DFT results

G0W0 with spin-orbit coupling predicts that wurtzite MgTe (P63mc) has a calculated band gap of 3.82 eV. When MgTe (P63mc) is measured, the band gap is 3.49 eV (β, wurtzite, direct). PBE predicts that Cs3VSe4 (I-43m) has a formation energy of -1.07 eV/atom. r2SCAN+rVV10 predicts that LaZrF7 (P21) has a volume of 17.0 Å³/atom. PBEsol+DMFT at 600 K predicts that Sr2CoMoO6 (Fm-3m) has a magnetic ions' share of the states at the poorer edge of the gap by DMFT, taken as 0 if there is no gap or a wide band sets it of 6 % and a mean lasting moment of the Co atoms by DMFT of 2.8 μB. r2SCAN+U fit to orders predicts that K2NiF5 (P4/mmm) (transition: Néel) has a Curie-Weiss temperature by the fit to orders of -324 K. r²SCAN gives Rb3Sb7 (P63mc) a magnetic moment of 0.00 μB/atom. an optimally tuned hybrid predicts that Li3VO4 (Pmn21) has a calculated band gap of 6.96 eV. Experiment gives it an optical gap of 3.87 eV (single crystal, UV-visible transmission edge). r²SCAN gives MnCuGe (F-43m) a magnetic moment of 1.35 μB/atom. r²SCAN predicts that ordered Sr0.5Ca0.5CO3 (P2_1/m) has a volume of 12.5 Å³/atom. As measured, Sr0.5Ca0.5CO3 (Pmc21) has a volume of 12.24 Å³/atom (diffraction). HSE06 gives Ba2Cu(PO4)2 (C2/m) a calculated band gap of 4.14 eV. PBE0 predicts that BaZr2F10 (C2/m) has a calculated band gap of 9.85 eV. r²SCAN gives La4Cu3ReO12 (Pmmn) (remark: the magnetic order is undecided) a magnetic moment of 0.10 μB/atom.